Calculated properties

DFT (r2SCAN) gives InGaAlP3 (P3m1) (+3% (0001) biaxial strain) a volume of 23.1 Å³ per atom.
DFT (PBEsol) gives Ti2Nb2VN5 (R3m) (+1.5% (0001) biaxial strain) a near-Fermi-level density of states (DOS, window half-width ≈ 0.2 eV) of 0.486 states/eV per atom.
rSCAN predicts that ZrMo3Fe3Sn6 (Cmm2) has a total magnetic moment per atom of 0.64 μB/atom.
PET-OMAD-S (machine-learned potential) predicts that B1 BaSe (+0.75% (001) biaxial strain) has a volume of 35.8 Å³ per atom. Experimentally, unstrained BaSe (Fm-3m) has a volume of 35.94 Å³/atom (diffraction).